Calculated properties

## Ba2SnMo2N4 (space group P-1)
r2SCAN results
volume: 20.5 Å³ per atom

## rock-salt CrN
r2SCAN results
volume: 8.9 Å³ per atom
lab value: volume = 8.92 Å³/atom (diffraction)

## CrZrSe3F (space group P3m1)
r2SCAN+rVV10 results
volume: 19.8 Å³ per atom

## Ca3Mg2As2S2 (space group C2/m)
r2SCAN results
volume: 23.8 Å³ per atom

## Y2HfSi (space group Pbcm)
r2SCAN results
volume: 25.2 Å³ per atom

## YMo2N5 (space group P2_1/c)
r2SCAN results
volume: 14.1 Å³ per atom

## MgZnGe2As4 (space group I-4)
r2SCAN+rVV10 results
volume: 23.4 Å³ per atom

## CoNi2Zn2P2S2 (space group Amm2)
r2SCAN+rVV10 results
volume: 15.2 Å³ per atom

## PtAl4Ge5 (space group Cmcm)
r2SCAN results
volume: 20.8 Å³ per atom

## KTi(CN2)2 (space group R-3m)
r2SCAN results
volume: 13.0 Å³ per atom

## Ca2Ag(PO4)2 (space group P-1)
r2SCAN results
volume: 13.4 Å³ per atom

## Sr6C (space group C2/m)
r2SCAN results
volume: 48.6 Å³ per atom

## SrAgNbO4 (space group Cc)
r2SCAN results
volume: 14.5 Å³ per atom

## Au2IrO3 (space group C2/m)
r2SCAN results
volume: 14.1 Å³ per atom

## Sc2TaS5 (space group P-1)
r2SCAN+rVV10 results
volume: 20.5 Å³ per atom

## Sr2NiGa5Si (space group Pmmm)
r2SCAN results
volume: 20.0 Å³ per atom

## PdTi3O8 (space group Pmmm)
HSE06 results
volume: 10.3 Å³ per atom

## TiFeAl2 (space group I4/mmm)
r2SCAN results
volume: 14.2 Å³ per atom

## Ti3Cr3GaGe2 (space group Pnma)
r2SCAN results
volume: 15.2 Å³ per atom

## CoN2 (space group Pa-3)
PBEsol results
volume: 7.6 Å³ per atom

## Mo3C2H (space group P6_3/mmc)
r2SCAN results
volume: 9.8 Å³ per atom

## HfMo3O6 (space group C2)
r2SCAN results
volume: 12.0 Å³ per atom

## GaTi3O6 (space group C2/m)
r2SCAN+U results
volume: 12.4 Å³ per atom

## La21Fe8C12Sb7 (space group Fm-3m)
r2SCAN results
volume: 23.5 Å³ per atom
lab value: volume = 23.02 Å³/atom (293 K, diffraction)